First-principles data

B2 AlPd by PET-OMATPES (a learned potential that was trained on r2SCAN), at its own relaxed structure and not DFT's => atomic volume 14.2 Å^3/atom
B2CeCo3 (P6/mmm, hexagonal) by r2SCAN+rVV10 => atomic volume 10.9 Å^3/atom [observed: volume 11.23 Å³/atom (diffraction)]
Cu2SnS3 (Cc) by LAK => atomic volume 21.1 Å^3/atom [observed: volume 20.06 Å³/atom (293 K, diffraction)]
delta-NbNi3 by BLYP => atomic volume 12.9 Å^3/atom [observed: volume 12.44 Å³/atom (diffraction)]
wittichenite BiCu3S3 by RPBE => atomic volume 21.4 Å^3/atom [observed: volume 19.26 Å³/atom (diffraction)]
BFe2O12P3 (P63/m, hexagonal) by DFT (PBE) => atomic volume 12.0 Å^3/atom [observed: volume 11.52 Å³/atom (293 K, diffraction)]
AgGdGe (P-62m, hexagonal) by revPBE+D3 => atomic volume 20.1 Å^3/atom [observed: volume 20.92 Å³/atom (diffraction)]
marcasite-type RuSb2 (Pnnm, orthorhombic) by HSE06+D3 => atomic volume 20.1 Å^3/atom [observed: volume 21.05 Å³/atom (diffraction)]
C3Cr7 (Pnma, orthorhombic) by BLYP => atomic volume 9.7 Å^3/atom [observed: volume 9.63 Å³/atom (diffraction)]
InKS2 (C2/c, monoclinic) by PBE0 => atomic volume 28.6 Å^3/atom [observed: volume 27.91 Å³/atom (diffraction)]
BeTe (F-43m) by r2SCAN, at 300 K with vibrations => atomic volume 22.9 Å^3/atom
hexagonal O3Pr2 by vdW-DF2 => atomic volume 17.1 Å^3/atom [observed: O3Pr2 (P321): volume 15.40 Å³/atom (diffraction)]
alpha-Zr by vdW-DF3-opt2 => atomic volume 22.8 Å^3/atom [observed: volume 23.28 Å³/atom (diffraction)]
I4STl6 (P4/mnc, tetragonal) by r2SCAN0 => atomic volume 39.0 Å^3/atom [observed: volume 36.69 Å³/atom (293 K, diffraction)]
HgCl2 (Pnma) by DFT (r2SCAN) => atomic volume 28.2 Å^3/atom [observed: volume 27.37 Å³/atom (diffraction)]
brownmillerite Ca2Fe2O5 by PBEsol, at 300 K with vibrations, on the crystal relaxed again in that => atomic volume 12.2 Å^3/atom [observed: volume 12.40 Å³/atom (diffraction)]